Simulation summary

We ran r2SCAN+D4 on L12 Cu<sub>3</sub>Au and found that its volume is 13 Å³ per atom. In experiments on it, the volume is 13.08 Å³/atom (diffraction).
We ran SCAN on WOCl4 (I4) and found that its volume is 25 Å³ per atom. When it is measured, the volume is 23.94 Å³/atom (diffraction).
When half-Heusler LuPtBi is calculated with HSEsol, the volume is 24 Å³ per atom.
When PbVO<sub>2</sub>(SeO<sub>3</sub>)F (Pbca) is calculated with r2SCAN+D4, the volume is 14 Å³ per atom. Experiment gives it a volume of 14.46 Å³/atom (293 K, diffraction).
When cubic Mg<sub>2</sub>Ge is calculated with SCAN, the volume is 21 Å³ per atom.
When LuNiC2 (Amm2) is calculated with optB88-vdW, the volume is 12 Å³ per atom.
When YCl<sub>3</sub> (C2/m) is calculated with DFT (PBEsol), the volume is 33 Å³ per atom. Measurements on YCl3 (C2/m) find a volume of 31.05 Å³/atom (diffraction).
We ran BEEF-vdW on NdFeO<sub>3</sub> perovskite and found that its volume is 12 Å³ per atom. In experiments on it, the volume is 11.82 Å³/atom (293 K, diffraction).
We ran vdW-DF3-opt2 on rock-salt YN (Fm-3m) and found that its volume is 15 Å³ per atom. In experiments on it, the volume is 14.65 Å³/atom (diffraction).
We ran revPBE on EuCdGeSe<sub>4</sub> (Ama2) and found that its volume is 29 Å³ per atom.
When β-Ga2O3 (C2/m) is calculated with DFT (PBEsol), the volume is 11 Å³ per atom. In experiments on it, the volume is 10.44 Å³/atom (273 K, diffraction).
When cubic Laves phase ScCo<sub>2</sub> is calculated with BLYP, the volume is 14 Å³ per atom. Measurements on ScCo2 (Fd-3m) find a volume of 13.63 Å³/atom (diffraction).